OFR2 gives Au2SbAsS4 (space group P1, triclinic) a volume of 24.6 Å³ per atom.

In experiments on LaCrO3 (R-3c), the volume is 11.79 Å³/atom (diffraction). MACE-MPA-0 (machine-learned potential) predicts that LaCrO3 (space group R-3c) (remark: not the ground state) has a volume of 12.3 Å³ per atom.

r2SCAN gives FrBiBr6 (space group R-3, rhombohedral) (biaxial ε∥ = +2.25%, (11-20) plane) a volume of 38.5 Å³ per atom.

r2SCAN predicts that CaHfO3 (space group R-3c, rhombohedral) has a volume of 12.8 Å³ per atom.

HSE06 gives Mg2Hg3Se3Te2 (space group R3m, rhombohedral) (biaxial ε∥ = +3%, (0001) plane) a volume of 31.8 Å³ per atom.

LDA predicts that GaAlBAs3 (space group C2221) has a volume of 18.8 Å³ per atom.

Stillinger-Weber (force field) predicts that CdZn2TeSe2 (space group Cm) has a volume of 26.2 Å³ per atom.

r2SCAN predicts that SnSi6C (space group P3m1, trigonal) (pressurized to 5 GPa) has a volume of 18.3 Å³ per atom.